{"formula": "Al₈Co₃Ir₅", "sg": "Amm2", "xc": "PET-OMat-S (machine-learned potential)", "formation energy [eV atom⁻¹]": -0.82}
{"formula": "In4As3P", "sg": "P-43m", "case": "Si substituting for P, 1 in 4", "xc": "PBE", "a [Å]": 6.142, "average bond length at the dopant site (4 nearest neighbors) [Å]": 2.607, "change in cell volume per atom [%]": 0.401}
{"formula": "CHf₂N₂Ti", "sg": "P3m1", "case": "neutral Hf-on-Ti antisite defect (next to 6 N), 36-atom cell, from the pure elements", "xc": "PET-OMat-S (machine-learned potential)", "formation energy E_f [eV]": -0.26}
{"formula": "HfO₃Zn", "sg": "C2/m", "xc": "PBE", "effective mass of electrons [m₀]": 0.41}
{"formula": "GeNiPdSi (010)", "sg": "Pmc2₁", "case": "12.1 Å film", "xc": "PBE", "vacuum work function [eV]": 4.26}
{"formula": "trigonal Se", "sg": "P3₂21", "xc": "PBE+D3(BJ)", "a [Å]": 4.059, "c-axis length [Å]": 5.136, "observed": "a = 4.36, c = 4.95 Å (298 K, crystalline)"}
{"formula": "ordered Cs₀.₅Rb₀.₅W₂O₆", "sg": "F4̄3m", "xc": "PBE", "D(E) averaged from about 0.4 eV below to about 0.4 eV above E_F [states/eV per atom]": 0.502}
{"formula": "BiS₃Sb", "sg": "Cm", "case": "nanosheet, 1 layer", "xc": "PET-OMAD-S+D3(BJ) (machine-learned potential)", "energy of cleavage [J m-2]": 0.59}
{"formula": "AsFeS (010)", "sg": "P2₁/c", "case": "5.6 Å film", "xc": "HSE06", "remark": "doubtful", "calculated E_gap [eV]": 0.93, "observed": "bulk AsFeS (P21/c): band gap = 0.78 eV"}
{"formula": "zircon (O₄SiZr)", "case": "(110) surface, 7.0 Å film", "xc": "PBEsol", "ionisation energy [eV]": 7.80}
{"formula": "beta-tin-type InSb (100)", "case": "14.9 Å film", "xc": "PET-OMat-S (machine-learned potential)", "E_surf [J m-2]": 0.27}
{"formula": "ferroelectric LiO₃Ta", "xc": "PBE0@PBE", "calculated E_gap [eV]": 6.33, "observed": "band gap = 4.7 eV"}
{"formula": "NbO₄Y (010)", "sg": "Imm2", "case": "6.6 Å film", "xc": "HSE06@PBE", "ionisation energy [eV]": 7.90}
{"formula": "PbS₂Ta", "sg": "P6̄m2", "xc": "PBE", "calculated E_gap [eV]": 0.00, "observed": "PbS2Ta (P63/mmc): band gap = 0 eV (a metal, no gap)"}
{"formula": "chalcopyrite As₂MgSi", "case": "neutral interstitial Si, 32-atom cell, from the pure elements", "xc": "SevenNet-l3i5 (machine-learned potential)", "formation energy E_f [eV]": 1.86}
{"formula": "Zn2NCl", "sg": "R3m", "xc": "LDA", "remark": "doubtful: it includes the strain energy of another functional's geometry", "formation energy [eV atom⁻¹]": -0.46}
{"formula": "Bi₅SbTe₉", "case": "neutral Te-site vacancy (site 5 of 9) in a sheet, 30-atom cell, from the pure elements", "xc": "PBEsol", "formation energy E_f [eV]": 1.35}
{"formula": "CoNiSi₂ (001)", "sg": "P2₁", "case": "8.9 Å film", "xc": "PBE", "E_surf [J m-2]": 1.24}
{"formula": "Re3WS4Se4", "sg": "R3m", "xc": "PBE+D3(BJ)", "ρ_calc [g/cc]": 9.049, "average distance from each atom to its closest neighbor [Å]": 2.438, "a [Å]": 6.348, "c-axis length [Å]": 18.72, "mean bond length at the W site for 6-fold coordination [Å]": 2.483, "mean bond length at the Re site for 6-fold coordination [Å]": 2.467}
{"formula": "cotunnite (Cl₂Pb)", "case": "(010) surface, 6.7 Å film", "xc": "HSE06@PBE", "calculated lowest direct band-gap energy E_dir [eV]": 3.726, "observed": "bulk Cl2Pb (orthorhombic, Pnma): band gap = 4.86 eV (5 K, from n=1 and n=2 excitons, assumed hydrogenic, exciton series)"}
{"formula": "AlIr", "sg": "P3m1", "case": "neutral Al-site vacancy (site 3 of 4), under -3% of biaxial strain in the (0001) plane, 32-atom cell", "xc": "PBE", "mean outward relaxation of the nearest neighbours around the defect [Å]": -0.005, "greatest distance moved by any host atom [Å]": 0.054}
{"formula": "Lu₂O₂S", "sg": "Ima2", "xc": "MACE-MPA-0+D3(BJ) (machine-learned potential)", "remark": "doubtful: the cell and its end members may not have kept one structure", "ΔE_mix vs. R3̄c Lu₂S₃ and R3̄c Lu₂O₃ [meV per atom]": 92.41}
{"formula": "Zr2SiGe", "sg": "P21/m", "xc": "LDA", "D(E) averaged from about 0.2 eV below to about 0.2 eV above E_F [states/eV per atom]": 0.264}
{"formula": "BeCdSSe", "sg": "R3m", "xc": "TPSS", "calculated maximum gap around the Fermi energy [eV]": 2.244, "calculated energy gap between occupied and unoccupied states [eV]": 2.244}